According to r²SCAN, the barium manganese ruthenium phosphide BaMnRuP2 (space group Cmme) has a density of 5.84 g/cm^3, an energy above the lowest-energy combination of other phases of 120 meV atom⁻¹, an energy of cohesion of 4.61 eV/atom and a N(E_F) of 0.47 per eV per atom.
At the PBEsol level, CsAs2F7 (space group P2/c) shows a computed bandgap energy of 4.9 eV.
At the a fit to the RPA's screening (on r2SCAN's bands) level, CaGeN2 (space group I-42d) shows a reciprocal screening length of 1.40 Å⁻¹.
At the r²SCAN level, the lanthanum copper gallium oxide LaCu3Ga4O12 (space group C2/m) shows a net spin moment of 0.0 μ_B/atom.
According to r²SCAN, the scandium iron silicide ScFeSi (space group Pnma) (spin-restricted) has a cell volume per atom of 14 A^3/atom.
At the r²SCAN level, UNiBi2 (space group P4/nmm) shows a maximum on-site magnetic moment of 2.51 μ_B, a volume magnetization μ_0M of 0.00 T, an absolute value of the spin polarization at E_F of 0.0 % and an energy of the lowest non-ferromagnetic order relative to the ferromagnetic state of -26 meV per magnetic atom.
At the PBE level, SiB13N (space group R3m) shows a density of 2.41 g/cm^3, an energy above the lowest-energy combination of other phases of 198 meV atom⁻¹ and an energy of cohesion of 6.05 eV/atom.
At the r²SCAN level, the tungsten molybdenum oxide WMo3O8 (space group P1) shows a maximum on-site magnetic moment of 0.38 μ_B, a volume magnetization μ_0M of 0.01 T, an absolute value of the spin polarization at E_F of 33 % and an energy of the lowest non-ferromagnetic order relative to the ferromagnetic state of -6 meV per magnetic atom.
According to r2SCAN+rVV10, RbBe2CN3 (space group Pmma) has a net spin moment of 0.0 μ_B/atom.
At the r2SCAN+rVV10 level, the strontium zirconium chloride Sr2ZrCl8 (space group P-1) shows a formation enthalpy of -2.5 eV/atom.
According to PBE, the cadmium scandium oxide CdSc2O4 (space group Fd-3m) has a formation enthalpy of -2.8 eV/atom.
At the HSE06 level, K3InBr4 (space group Pm-3m) shows a computed bandgap energy of 2.7 eV.
At the r²SCAN level, the lithium copper fluoride LiCuF4 (space group P21/c) shows a formation enthalpy of -2.1 eV/atom.
At the PBE level, CsOH (space group Cmc21) shows a formation enthalpy of -1.3 eV/atom. As measured, CsOH (Cmcm) has a formation enthalpy of -417.2 kJ/mol (298 K).
At the r2SCAN+U level, the thallium iron chromium oxide TlFe2CrO6 (space group R3) shows a net spin moment of 0.3 μ_B/atom.
According to r²SCAN, intermetallic BaHgSn (space group Pnma) has a formation enthalpy of -0.7 eV/atom.
According to DD-r2SCANH with spin-orbit coupling, the barium aluminum selenide BaAl2Se4 (space group I422) has a computed bandgap energy of 4.8 eV.
At the r²SCAN level, the potassium gold oxide K3AuO2 (space group Ibam) shows a density of 4.70 g/cm^3 and an energy of cohesion of 3.06 eV/atom.
At the r²SCAN level, the molybdenum chromium silicide MoCr2Si6 (space group I4/mmm) shows a modulus of rigidity (G) of 191 GPa and a Young's modulus of 441 GPa.
According to HSE06, intermetallic YbAuBi (space group P63mc) has a computed bandgap energy of 0.0 eV.
At the r²SCAN level, perovskite BaHfS3 shows a formation enthalpy of -2.1 eV/atom.
According to r²SCAN, the sodium thallium sulfide NaTlS2 (space group P63/mmc) has a net spin moment of 0.0 μ_B/atom.
According to r2SCAN+rVV10, the cesium platinum fluoride Cs3PtF (space group R-3c) has a density of 5.94 g/cm^3, an energy above the lowest-energy combination of other phases of 27 meV atom⁻¹ and an energy of cohesion of 3.08 eV/atom.
According to r²SCAN, LaPdAuInSb (space group P4/nmm) has a modulus of rigidity (G) of 28 GPa and a Young's modulus of 77 GPa.
At the r²SCAN level, CdGeO3 (space group P21/c) shows a density of 5.23 g/cm^3, an energy above the lowest-energy combination of other phases of 97 meV atom⁻¹ and an energy of cohesion of 4.24 eV/atom. In the lab, CdGeO3 (diopside type, C2/c) shows a density of 5.7 g/cm³ (direct density measurement).
According to PBE, ZrAl3-type MnPd3 has a maximum on-site magnetic moment of 3.95 μ_B, a volume magnetization μ_0M of 0.00 T, an absolute value of the spin polarization at E_F of 0.0 % and an energy of the lowest non-ferromagnetic order relative to the ferromagnetic state of -55 meV per magnetic atom. When MnPd3 (I4/mmm) is measured, the ordered moment is 4 μB (powder, for Mn, neutron diffraction).
According to r²SCAN, the thorium manganese hydride ThMnH8 (space group Amm2) has a net spin moment of 0.1 μ_B/atom.
According to PBE, MgPt3 (space group Pm-3m) has a computed bandgap energy of 0.0 eV.
According to r2SCAN+U+rVV10, the thallium cobalt iodide Tl2CoI4 (space group P21) has a maximum on-site magnetic moment of 2.58 μ_B, a volume magnetization μ_0M of 0.00 T and an energy of the lowest non-ferromagnetic order relative to the ferromagnetic state of -2 meV per magnetic atom.
According to r²SCAN, the silver copper sulfide AgCuS (space group P213) has a computed bandgap energy of 0.0 eV. In experiments on AgCuS (room-temperature orthorhombic (beta), Cmc21), the band gap is 0.9 eV (optical diffuse reflectance).
According to r²SCAN, Ru2SeS3 (space group P21) has a cell volume per atom of 16 A^3/atom.
At the PBE0 level, alpha-NaAlO2 shows a computed smallest direct band-gap energy E_g,dir of 7.58 eV, a density of 3.62 g/cm^3 and an energy above the lowest-energy combination of other phases of 45 meV atom⁻¹. Experiment gives it a density of 3.61 g/cm³ (α-NaFeO2 type, high-pressure form, synthesised at 110 kbar and 900 C).